Calculated properties

With HSE, we obtain for Ba3CdO4 (Cmmm, no. 65) (using the Ba3SrO4 cell parameters) a computed smallest direct gap of 2.910 eV.
With HSE, we obtain for ordered MgSb0.5As1.5 (Cmc21, no. 36) (pressurized to 1 GPa) a computed smallest direct gap of 1.423 eV.
With DD-r2SCANH, we obtain for C8H12N4 (P-1, no. 2) (pressurized to 2 GPa) a computed smallest direct gap of 7.031 eV.
Calculations on Sr2Ge3O8 (C2/m, no. 12) with GW (G0W0@HSE06) yield a computed smallest direct gap of 5.971 eV.
Calculations on hafnium(IV) oxide (P42/nmc, no. 137) with HSE yield a computed smallest direct gap of 6.450 eV. Measurements on HfO2 (monoclinic, P21/c) find a smallest direct gap of 5.61 eV (powder, 300 K, diffuse reflectance).
Calculations on ordered Ga0.625Al0.375Te0.375Se0.625 (P3m1, no. 156) (pressurized to 2 GPa) with MVS yield a computed smallest direct gap of 1.833 eV.
With HSE, we obtain for Ca2WSeO8 (P2/c, no. 13) (ε = +2.25% along [100], all other strain components zero) a computed smallest direct gap of 5.806 eV, an energy relative to the unstrained cell of 2.356 meV/atom and a uniaxial stress, positive in tension of 3.001 GPa.
With HSE, we obtain for ScY2Ga2N5 (Imm2, no. 44) (using the ScIn2Ga2N5 cell parameters) a computed smallest direct gap of 2.819 eV.
With GGA-PBEsol, we obtain for ordered In0.2Ga0.8P0.4As0.6 (Imm2, no. 44) ((001) in-plane biaxial strain of -4.5%) a computed smallest direct gap of 0.629 eV.
With HSE, we obtain for sodium monoxide (Fd-3m, no. 227) ((111) in-plane biaxial strain of -2%) a computed smallest direct gap of 2.369 eV, an energy relative to the unstrained cell of 1.982 meV/atom and a mean in-plane stress, positive in tension of -0.384 GPa.
Calculations on UZn2P2O10 (C2/m, no. 12) with PBEsol+SOC yield a computed smallest direct gap of 1.656 eV.
With rev-vdW-DF2, we obtain for Mg3Sn4GeO8 (Pm, no. 6) (pressurized to 3 GPa) a computed smallest direct gap of 0.736 eV.
Calculations on Sc2BiSbSe6 (Cm, no. 8) (sheared by +1.5% between the [001] and [010] axes) with HSE06+D3 yield a computed smallest direct gap of 1.475 eV, an energy relative to the unstrained cell of 0.580 meV/atom and a shear stress of 0.473 GPa.
Calculations on Zr2TiS6 (P-31m, no. 162) with HSE yield a computed smallest direct gap of 1.901 eV.
With mTASK, we obtain for Sc5AgSeS7 (R3m, no. 160) a computed smallest direct gap of 2.459 eV.
Calculations on chalcopyrite silver gallium ditelluride (pressurized to 0.5 GPa) with CAM-B3LYP yield a computed smallest direct gap of 3.493 eV. In experiments on AgGaTe2 (chalcopyrite, I-42d) at ambient pressure, the band gap is 1.32 eV (300 K).
With HSE, we obtain for Sn4SiCGe4 (P1) (+0.5% biaxial strain in the (001) plane) a computed smallest direct gap of 0.342 eV.
Calculations on Ca3Ga3Si2SbO14 (P321, no. 150) ((0001) in-plane biaxial strain of -1.5%) with DD-RSH-CAM yield a computed smallest direct gap of 7.621 eV.
With GGA-PBEsol, we obtain for Ca2C (Fm-3m) a computed smallest direct gap of 0.178 eV.
Calculations on In2Al4P3Sb3 (P3m1) with HSE yield a computed smallest direct gap of 0.278 eV.
With HSE, we obtain for LaTaN2O (P3221, no. 154) a computed smallest direct gap of 2.421 eV, a median energy of the optical transitions of 6.707 eV and an energy relative to the Fmmm structure of -31.00 meV/atom. Experiment gives LaTaN2O (alloy, Imma) a band gap of 2.0 eV (optical measurement).
With HSE, we obtain for Pb4Cd4S7Se (P3m1) a computed smallest direct gap of 1.732 eV.
With GGA-PBEsol, we obtain for AgLi2AcBi2 (P-3m1, no. 164) (remark: doubtful: the gap is so narrow that the bands may be crossed or inverted) a computed smallest direct gap of 0.281 eV.
With HSE, we obtain for In3GaAl3N7 (R3m, no. 160) a computed smallest direct gap of 1.667 eV.